Calculated properties

With r²SCAN, we obtain for NaSrAs (space group P-62m) a mass per unit volume of 3.80 g/cm3, a ΔE vs. competing phases of -82 meV atom⁻¹ and a cohesive energy per atom of 2.98 eV/atom.

Calculations on SrCrCl4 (space group I4/mcm) with HSE yield an Eg^HSE06 of 4.04 eV.

With r2SCAN+U, we obtain for Al3VO6 (space group R-3) a formation enthalpy of -3.16 eV/atom.

With the RPA on formation and cohesion (on PBEsol's orbitals), we obtain for YPtAs (space group P6_3/mmc) an E_f (RPA) of -1.32 eV/atom.

Calculations on NiCuZn2 (space group P4/mmm) with r²SCAN yield a computed band gap Eg of 0.00 eV.

With r²SCAN, we obtain for TiMnSi (space group P-62m) (treated as non-magnetic) a mass per unit volume of 5.65 g/cm3, a cohesive energy per atom of 4.79 eV/atom and an electronic density of states at the Fermi level N(EF) of 0.356 per eV per atom.

Calculations on dititanium nitride (space group Pnma) with r²SCAN yield a formation enthalpy of -1.44 eV/atom. Experiment gives Ti2N (P42/mnm) a formation enthalpy of -397.4 kJ/mol, or -1.373 eV/atom (handbook value quoted as experimental).

Calculations on La(AsF6)F2 (space group C2/c) with r²SCAN yield a formation enthalpy of -3.12 eV/atom.

Calculations on LiRuZn2 (space group Fm-3m) with r²SCAN yield a mass per unit volume of 7.52 g/cm3, a cohesive energy per atom of 2.82 eV/atom and an electronic density of states at the Fermi level N(EF) of 0.41 per eV per atom.

Calculations on NiFeOF3 (space group P2_1) with r2SCAN+U yield a formation enthalpy of -2.19 eV/atom.

Calculations on NbPt (space group Pnma) with r²SCAN yield a formation enthalpy of -0.54 eV/atom.

With r²SCAN, we obtain for MgPd2Sb (space group Fm-3m) a mismatch between the occupied parts of the Pd d band and the copper d band of 0.30 eV.

Calculations on KFeAs2O7 (space group P2_1) with r2SCAN+U yield a V/N of 13.9 Å^3/atom.

With r2SCAN+rVV10, we obtain for Cs3AuSe (space group P4/nmm) a mass per unit volume of 5.10 g/cm3, a ΔE vs. competing phases of 21 meV atom⁻¹ and a cohesive energy per atom of 2.67 eV/atom.

Calculations on CeCo3P2 (space group Pmm2) with r²SCAN yield a V/N of 13.8 Å^3/atom.

With r²SCAN, we obtain for NaAgLuF5 (space group Pm) a formation enthalpy of -3.19 eV/atom.

Calculations on NaIrPtB2 (space group Fdd2) with GGA-PBE yield a formation enthalpy of -0.36 eV/atom.

With r2SCAN+U, we obtain for La2MnGaO6 (space group C2/m) a V/N of 12.1 Å^3/atom.

Calculations on LaNi5Ge3 (space group Cmcm) with r²SCAN yield a computed band gap Eg of 0.00 eV.

Calculations on Li2MgTi3O8 (space group R3m) with r²SCAN yield a mass per unit volume of 3.53 g/cm3, a ΔE vs. competing phases of 40 meV atom⁻¹ and a cohesive energy per atom of 6.04 eV/atom.

Calculations on U2CN (space group R-3m) with GGA-PBEsol yield a f → unoccupied band transition energy within Hubbard-I of 3.0 eV.

With r2SCAN+U, we obtain for RbCuMnI4 (space group I-4) a V/N of 43.1 Å^3/atom.

Calculations on K2Si5S11 (space group P1) with r2SCAN+rVV10 yield a formation enthalpy of -0.90 eV/atom.

Calculations on strontium hydroxyfluoride (space group Cm) with r2SCAN+rVV10 yield a V/N of 11.9 Å^3/atom.

With HSE, we obtain for thallium(I) orthovanadate (space group I-42m) a computed lowest direct bandgap of 1.57 eV.

Calculations on Ba4Ni3Ge20 (space group Pm-3n) with r²SCAN yield a magnetic moment per atom of 0.00 μB/atom.

With r²SCAN, we obtain for CaCuSb (space group P6_3/mmc) a mass per unit volume of 5.34 g/cm3, a ΔE vs. competing phases of -59 meV atom⁻¹, a cohesive energy per atom of 3.63 eV/atom and an electronic density of states at the Fermi level N(EF) of 0.02 per eV per atom.

With r2SCAN+rVV10, we obtain for Ba3BiO3I3 (space group P2_1/m) a mass per unit volume of 5.60 g/cm3, a ΔE vs. competing phases of 28 meV atom⁻¹ and a cohesive energy per atom of 4.48 eV/atom.

Calculations on U9C3P2S4 (space group P-3m1) with r²SCAN yield a V/N of 20.0 Å^3/atom.

Calculations on Ba5O(O2)3(OH)2 (space group P1) with r²SCAN yield a magnetic moment per atom of 0.00 μB/atom.

With r²SCAN, we obtain for LiIrZn2 (space group Fm-3m) a V/N of 13.3 Å^3/atom.

Calculations on Fe3VO6 (space group R3) with r²SCAN yield a computed lowest direct bandgap of 0.37 eV.